DFT results

We ran GGA-PBEsol on Li8ZrO6 (R-3) (+1.8% shear strain between [11-20] and [1-100]) and found that its strain energy is 0.568 meV/atom and its shearing stress is 1.146 GPa.

When h-BN-type magnesium oxide is calculated with DFT-LDA, the volume is 10.9 Å3/atom. In experiments on MgO (Fm-3m), the volume is 9.34 Å³/atom (296 K, diffraction).

When MnFe2Ni3 (P4/mmm, No. 123) (-1% isotropic strain within the (001) plane) is calculated with GGA-PBE, the DOS within ~0.2 eV of EF is 1.021 states/eV per atom, the spin polarization near the Fermi level is 18.12 %, the maximum spin magnetic moment on a single atom is 2.620 Bohr magnetons, the strain energy is 1.671 meV/atom and the direction-averaged in-plane stress σip (positive for tension) is -2.410 GPa.

When InGa6AlN8 (Cm, No. 8) (+3% axial strain in the [100] direction) is calculated with GGA-PBEsol, the harmonic mean of the directional hole effective masses is 0.498 m_0, the strain energy is 9.426 meV/atom and the stress along the uniaxial loading direction (positive for tension) is 8.710 GPa.